Calculated properties

Formula	Symmetry	Case	Functional	Remark	Result	lab value
RbKS	Pnma	-	HSE	-	atomic volume 32.9 Å^3/atom	-
ZnSbTe<sub>2</sub>Cl	C2/m	-	HISS	-	m<sub>h</sub>* (harmonic average over directions) 0.288 m₀	-
(100) W<sub>2</sub>Al<sub>5</sub> surface	P4/mbm	4.6 Å thick	MS0	-	work function φ 4.37 eV	-
(100) Hf<sub>4</sub>AlP surface	I422	13.1 Å thick	HISS	-	work function φ 3.06 eV	-
TiVGe	I4/mmm	neutral Ti-on-Ge antisite, 30-atom cell, from the pure elements	HSE	doubtful: it includes the strain energy of another functional's geometry	E<sub>form</sub> 3.78 eV	-
(010) ordered Ga<sub>0.4</sub>Al<sub>0.6</sub>As<sub>0.2</sub>Sb<sub>0.8</sub> surface	Cm	4.3 Å thick	rMS-RPBEl	-	CBM depth below vacuum 3.53 eV	-
kesterite Cu2ZnSnSe4	I-4	Y substituting for Sn, 1 in 4	PET-OMAD-S (machine-learned potential)	-	substitutional energy -2.57 eV	-
ordered MoS<sub>0.5</sub>Se<sub>0.5</sub>Te	Cm	2D slab, N = 3 layers	r²SCAN+D3(BJ)	doubtful	IP 5.18 eV	-
FePt<sub>2</sub>Ni	P4/mmm	tin on the nickel site (Sn<sub>Ni</sub>), 1/8 substitution	GGA-PBEsol	doubtful	total spin magnetic moment of the cell 35.37 μB	-
CaSnTeO<sub>6</sub>	P312	-	GW (G0W0@HSE06)	-	calculated band gap E<sub>g</sub> 5.69 eV	-
(100) ordered Mg<sub>0.4</sub>Cd<sub>0.6</sub>Te surface	C2	10.2 Å thick	HSE03	-	calculated band gap E<sub>g</sub> 1.70 eV	Mg0.4Cd0.6Te (alloy, F-43m): band gap = 2.35 eV (film, 5 K)
ordered Mg<sub>0.5</sub>Zn<sub>0.5</sub>SiO<sub>3</sub>	C2/c	-	DD-PBE0	-	calculated maximum gap around the Fermi energy 7.780 eV; calculated highest occupied to lowest unoccupied eigenvalue gap 7.780 eV	-
PtCu5	Cm	Co substituting for Cu (site 5 of 5), 1 in 30	r²SCAN	-	substitutional energy 0.42 eV	-
Ca<sub>2</sub>PdIn	P4/mmm	neutral hydrogen interstitial (H<sub>i</sub>), supercell size: 32 atoms, reference: pure elements	GGA-PBEsol	-	E<sub>form</sub> -0.50 eV	-
Mg<sub>2</sub>NiSO<sub>3</sub>	Amm2	-	BEEF-vdW	-	formation energy from the elements -1.72 eV/atom	-
Ta<sub>2</sub>MoN<sub>3</sub>	P-62m	-	GGA-PBEsol	-	atomic volume 11.0 Å^3/atom	-